First-principles data

[vdW-DF3-opt1] WRu2Zn (Fm-3m), at 7.5 GPa: lowest optical phonon frequency at Γ (imaginary shown as negative) = 146.8 cm-1
[rev-vdW-DF2] orthorhombic TlOCl (Pmmn): calculated band-gap energy = 0.62 eV
[r²SCAN] orthorhombic Ba2CuPdGe6 (Amm2): calculated density = 6.801 g/cm³, average distance from each atom to its closest neighbor = 2.710 angstrom, lattice parameter a = 6.466 angstrom, b-axis lattice constant = 6.450 angstrom, c = 10.31 angstrom, average distance from the Pd site to its 5 nearest neighbors = 2.556 angstrom
[r²SCAN] tetragonal HfTiNbN3 (I4mm) (remark: without LO-TO splitting): highest-frequency Γ mode without LO–TO splitting = 653 cm-1
[PBEsol] orthorhombic Y2CuAgSn (Amm2), under 4 GPa: volume = 20.7 Å³/atom
[rVV10] tetragonal SrAlSn3 (I4mm): density of states within about 0.2 eV of the Fermi energy = 0.396 states/eV per atom
[DD-RSH-CAM+SOC] monoclinic ordered Sn0.25Ge0.75S2 (C2/m): calculated lowest direct band-gap energy E_dir = 1.832 eV
[BLYP] orthorhombic NbMo3 (Immm), under 8 GPa: lowest optical phonon frequency at Γ (imaginary shown as negative) = 159.7 cm-1
[MACE-MPA-0 (machine-learned potential)] rhombohedral CuAlS2 (R-3m): volume = 18.7 Å³/atom [experiment: CuAlS2 (I-42d): volume = 18.38 Å³/atom (diffraction)]
[rev-vdW-DF2] hexagonal Ti6HfAl (P-6m2): ΔEf = -0.07 eV per atom
[rVV10] monoclinic PtNiSe4 (C2/m): volume = 20.4 Å³/atom
[PBEsol] high-temperature hexagonal BaAl2O4, shear strain of +3.6% between the [1-100] and [0001] directions: static dielectric constant κ = 12.5
[HSE06] orthorhombic Cd3PbTe4 (Pmm2): ΔEf = -0.49 eV per atom
[LDA] VSiC2 (R3m): density of states within about 0.2 eV of the Fermi energy = 0.560 states/eV per atom, mean Fermi velocity ⟨vF⟩ = 2.433 10⁵ m/s
[LAK] monoclinic K2CdBrCl3 (Cm) (remark: doubtful: it includes the strain energy of another functional's geometry): alloy formation enthalpy from the C2/m parent compounds K2CdBr4 and K2CdCl4 = 6.612 meV atom⁻¹
[SevenNet-l3i5+D3(BJ) (machine-learned potential)] orthorhombic CsRbLi4BiSb (Pmm2) (remark: doubtful: it relaxed to a cell whose proportions differ from the given one's by over 8%): ΘD (elastic) = 158.4 K
[HSE06] cubic LiCdIrH6 (F-43m): volume = 8.7 Å³/atom
[r²SCAN] trigonal VWSi2C4 (P3m1), keeping the NbWSi2C4 lattice (remark: without LO-TO splitting): highest-frequency Γ mode without LO–TO splitting = 743 cm-1
[PET-OMAD-S (machine-learned potential)] tetragonal BaPt2Zn2 (I4/mmm): lowest optical phonon frequency at Γ (imaginary shown as negative) = 65.92 cm-1
[HSE06] BaSrY2Se6 (Cm): calculated band-gap energy = 2.87 eV
[PBEsol] monoclinic BiSbTi4O11 (Cm): CBM effective mass = 1.34 m_e
[PET-OMat-S (machine-learned potential)] cubic Mn2IrIn (F-43m) (remark: not the ground state): volume = 15.6 Å³/atom
[PBEsol] tetragonal ordered Cs1.5Rb0.5S (P-4m2), under 0.5 GPa: calculated lowest direct band-gap energy E_dir = 2.064 eV
[r²SCAN] Al2CO (I-42d): lattice parameter a = 4.409 angstrom, c = 9.172 angstrom, calculated density = 3.054 g/cm³, average distance from each atom to its closest neighbor = 1.922 angstrom, minimum first-shell distance around Al = 1.909 angstrom, distance from Al to its farthest first-shell neighbor = 1.962 angstrom [experiment: Al2CO (wurtzite, P63mc): density = 3.09 g/cm³ (X-ray density)]
[r²SCAN] LuAl2N3 (Imm2): static dielectric constant κ = 9.6
[GAM] alpha-GaN: static dielectric constant κ = 11.5 [experiment: static permittivity = 9 (hexagonal, 298 K)]
[PET-OMat-S (machine-learned potential)] tetragonal Mg2AuNi (P4/mmm): incompressibility = 85 GPa
[HSE06] trigonal ordered Ba0.5Sr0.5CaOS (P3m1): calculated band-gap energy = 4.34 eV
[HSE06+D3] ScBrCl2 (P1): calculated band-gap energy = 4.73 eV
[r2SCANh] orthorhombic FrCsPtH2 (Cmcm): calculated band-gap energy = 2.22 eV
[HISS+SOC] BaAg2GeS4 (I222) (remark: doubtful): calculated lowest direct band-gap energy E_dir = 2.627 eV
[r2SCAN+D3(BJ)] trigonal ordered GaTe0.25S0.75 (P3m1), (0001) plane strained biaxially by -1.5%: lowest optical phonon frequency at Γ (imaginary shown as negative) = 20.24 cm-1